Computed values

Formula; Space group; System; Theory; Remark; Result; experimental value
ordered ZrGe0.5Si0.5O4; #82; (110) in-plane biaxial strain of +3%; DFT-PBE; -; "unit cell dimension c 10.98 Å; mass per unit volume 5.258 g cm⁻³; average nearest-neighbor distance 1.803 Å; smallest first-neighbour distance of silicon 1.673 Å; longest Si–neighbour distance in the first coordination sphere 1.695 Å; strain along the (110) plane normal -2.138 %"; -
ordered CuGa0.5Al0.5Se2; #82; uniaxial strain ∥ [100]: +3%; DFT-PBEsol; -; "unit cell dimension c 10.93 Å; mass per unit volume 5.189 g cm⁻³; average nearest-neighbor distance 2.405 Å; smallest first-neighbour distance of copper 2.396 Å; longest Cu–neighbour distance in the first coordination sphere 2.400 Å; mean transverse strain ε_trans -1.111 %"; -
Co4NiSi10; #166; (10-10) in-plane biaxial strain of +0.8%; DFT (LDA); -; "unit cell dimension c 46.14 Å; mass per unit volume 5.141 g cm⁻³; average nearest-neighbor distance 2.275 Å; smallest first-neighbour distance of silicon 2.256 Å; longest Si–neighbour distance in the first coordination sphere 2.656 Å; strain along the (10-10) plane normal -0.705 %"; -
C14 ScFe2; P63/mmc; no spin; DFT-PBEsol; doubtful; unit cell dimension c 7.954 Å; ScFe2 (P63/mmc): a = 4.974, c = 8.135 Å (300 K, powder XRD)
ordered Ta0.5Nb0.5WSe4; #187; uniaxial strain ∥ [11-20]: -1%; r2SCAN+D3(BJ); -; "unit cell dimension c 25.94 Å; mass per unit volume 8.323 g cm⁻³; average nearest-neighbor distance 2.556 Å; smallest first-neighbour distance of selenium 2.540 Å; longest Se–neighbour distance in the first coordination sphere 2.581 Å; mean transverse strain ε_trans 0.195 %"; -
Mg4GeSiO8; P3m1; +2.25% biaxial strain in the (10-10) plane; DFT-PBEsol; -; "unit cell dimension c 4.980 Å; mass per unit volume 3.502 g cm⁻³; average nearest-neighbor distance 1.818 Å; smallest first-neighbour distance of magnesium 2.040 Å; longest Mg–neighbour distance in the first coordination sphere 2.323 Å; strain along the (10-10) plane normal -1.615 %"; -
Zn3H4O5; #164; -; rev-vdW-DF2; doubtful; unit cell dimension c 11.87 Å; -
cinnabar HgTe; P3121; -; DFT-PBEsol; doubtful; unit cell dimension c 10.17 Å; -